Calculated properties

Within rev-vdW-DF2, AlSbNP in P3m1, No. 156 is found to have a calculated energy gap of 0.00 eV.

Measurements on unstrained Ta2O5 (phase not stated) find a band gap of 3.9 eV. Within HSE06@PBE, Ta2O5 in Cmmm (+4.5% uniaxial strain along [001], other dimensions held) is found to have a calculated energy gap of 3.71 eV.

Mg2H2GeO5 in Imm2, No. 44 was studied in MACE-MPA-0 (machine-learned potential), where its enthalpy of formation equals -2.08 eV/atom.

As measured, K3AgO2 (P212121) at ambient pressure has a volume of 21.24 Å³/atom (diffraction). Within r²SCAN, K3AgO2 in Pn-3m, No. 224 (at 4 GPa) is found to have a mean atomic volume of 18.2 A^3/atom.